- IrS2 in Pnma: r2SCAN meta-GGA lattice constant a 19.947 Å, lattice constant b 3.580 Å, lattice constant c 5.655 Å [measured: a = 19.791, b = 3.567, c = 5.624 Å (diffraction, on the paper's own axes)]
- ErCl3 (erbium trichloride) in C2/m: optB88-vdW lattice constant a 6.763 Å, lattice constant b 11.673 Å, lattice constant c 6.325 Å, cell angle β 110.90 degrees
- Mn2SiO4 (dimanganese silicate) in Pnma: LAK spin moment of Mn 4.25 μB [measured: ordered moment 5 μB (orthorhombic, for Mn, 4.2 K)]
- D023 HfAl3 in I4/mmm: revTPSS energy of formation -0.42 eV per atom [measured: formation enthalpy -148 kJ/mol (give or take 0.021, at 300 K, by direct drop calorimetry)]